DFT results

Na3TeO3F3 (space group R3, rhombohedral) | DFT-PBEsol | C33 60.17 GPa | C44 23.61 GPa | ν_VRH 0.267 | isotropic aggregate VP 4.568 km s⁻¹ | transverse acoustic velocity vT in polycrystalline form 2.574 km s⁻¹ | Debye temperature ΘD from the average sound velocity 357.3 K
BaCd2CuO4 (space group Amm2, orthorhombic) | DFT-PBEsol (remark: doubtful: the cell and its end members may not have kept one structure) | mixing enthalpy with respect to Cmmm BaCu3O4 and Cmmm BaCd3O4 61.75 meV atom⁻¹
LaYGaSi (space group Amm2, orthorhombic) | DFT-PBEsol | ν_VRH 0.239 | isotropic aggregate VP 4.828 km s⁻¹ | transverse acoustic velocity vT in polycrystalline form 2.828 km s⁻¹ | Debye temperature ΘD from the average sound velocity 323.5 K
Ag2CuAl3 (space group P-3m1) | hybrid DFT (HSE06) | calculated Eg 0.00 eV
B2NP (space group P-4m2, tetragonal), under 2 GPa | DFT-PBEsol (remark: without LO-TO splitting) | ω_max(Γ) 918 cm^-1
Sr2CdAu (space group Amm2, orthorhombic) | PET-OMat-S (machine-learned potential) (remark: without LO-TO splitting) | ω_max(Γ) 122 cm^-1
ZrPt2SSe5 (space group P3m1, trigonal), +0.75% [0001] uniaxial strain | r2SCAN+D3(BJ) | volume 22.0 Å3/atom
GaBN2 (space group Cm, monoclinic) | PET-OMAD-S (machine-learned potential) | Voigt–Reuss–Hill shear modulus 162.0 GPa | Young's modulus E in the Hill approximation 400.1 GPa | frequency of the highest optical mode at Γ in the computed cell 1003 cm^-1 | mixing enthalpy with respect to P63mc GaN and P63mc BN 344.5 meV atom⁻¹ | ν_VRH 0.235 | calculated Vickers hardness (empirical relation) 24.46 GPa
TbMnCoSi2 (space group I-4m2, tetragonal) | PBEsol+DMFT (remark: 4f levels left out) | calculated Eg 0.00 eV
Hf4CF3 (space group Pm-3m, cubic) | hybrid DFT (HSE06) | lowest zone-center optical phonon frequency (negative if imaginary) -311.4 cm^-1
NaK2Cl3 (space group I4/mmm, tetragonal) | DFT-PBEsol (remark: without LO-TO splitting) | ω_max(Γ) 184 cm^-1
ZrSb2 (space group I4/mcm) | vdW-DF-C09 | volume 24.2 Å3/atom; vs experiment: ZrSb2 (Pnnm): volume 24.13 Å³/atom (diffraction)
ordered Sn0.5Si0.5SSe (space group C2, monoclinic) | DFT (r2SCAN) | volume 27.6 Å3/atom
Y2TiIn2 (space group Immm, orthorhombic) | DFT-PBEsol | spin polarization P close to the Fermi level 10.60 % | Voigt–Reuss–Hill shear modulus 33.52 GPa | Young's modulus E in the Hill approximation 86.71 GPa | direction-averaged Drude plasma frequency 2.123 eV | direction-averaged resistivity scaling figure of merit (ρ0λ) 28.60 10⁻¹⁶ Ω m² | ν_VRH 0.293
Na2MoO2S2 (space group C2/c, monoclinic) | HISS (remark: doubtful: it relaxed to a cell whose proportions differ from the given one's by over 8%) | calculated Eg^dir 3.437 eV
ordered ScTe0.5S0.5 (space group R-3m, rhombohedral), with the lattice vectors of Y2TeS | DFT (r2SCAN) (remark: doubtful) | ab-plane electron-phonon resistivity at 300 K 129.7 μΩ·cm | c-axis electron-phonon resistivity at 300 K 739.2 μΩ·cm | electron-phonon coupling constant λ 0.290 | electron mean free path (EMFP) at 300 K 3.812 nm
Hf2SnS4TeSe (space group Cm, monoclinic) | r2SCAN-L (remark: doubtful: it includes the strain energy of another functional's geometry) | mixing enthalpy with respect to Cm Hf2SnS4Se2 and Cm Hf2SnS4Te2 -5.617 meV atom⁻¹
Hf2MoIn (space group P4/mmm, tetragonal) | PET-OMat-S (machine-learned potential) | C44 65.30 GPa | ν_VRH 0.293 | isotropic aggregate VP 4.058 km s⁻¹ | transverse acoustic velocity vT in polycrystalline form 2.197 km s⁻¹ | Debye temperature ΘD from the average sound velocity 267.7 K
ordered Zn2AsI0.5Br0.5 (space group I-4, tetragonal), +1.6% isotropic strain within the (100) plane | DFT-PBEsol | lowest zone-center optical phonon frequency (negative if imaginary) 36.32 cm^-1
ordered AlP0.6As0.4 (space group Imm2, orthorhombic) | DFT (r2SCAN) | hole eff. mass (directional harmonic avg.) 0.371 m0 | Voigt–Reuss–Hill shear modulus 49.42 GPa | Young's modulus E in the Hill approximation 124.2 GPa | ν_VRH 0.257 | calculated Vickers hardness (empirical relation) 7.462 GPa
Ti4RhPd (space group P4/mmm, tetragonal), -3% isotropic strain within the (001) plane | DFT-PBEsol (remark: without LO-TO splitting) | ω_max(Γ) 331 cm^-1
Hf2TiSiO8 (space group I-4m2, tetragonal), under 9 GPa | DD-r2SCANH | calculated Eg 6.70 eV
InGa5ScN7 (space group R3m, rhombohedral) | DFT-PBEsol | C13 88.92 GPa | C33 343.5 GPa | C44 43.87 GPa | ν_VRH 0.319 | isotropic aggregate VP 6.692 km s⁻¹ | transverse acoustic velocity vT in polycrystalline form 3.450 km s⁻¹
Cs2AgRhCl6 (space group P-3m1), +2% biaxial strain in the (10-10) plane, other dimensions held | DFT (r2SCAN) | mean NN distance 2.659 Å | d_min(Cs–first shell) 3.614 Å | maximum distance from Cs to its first-shell neighbors 3.683 Å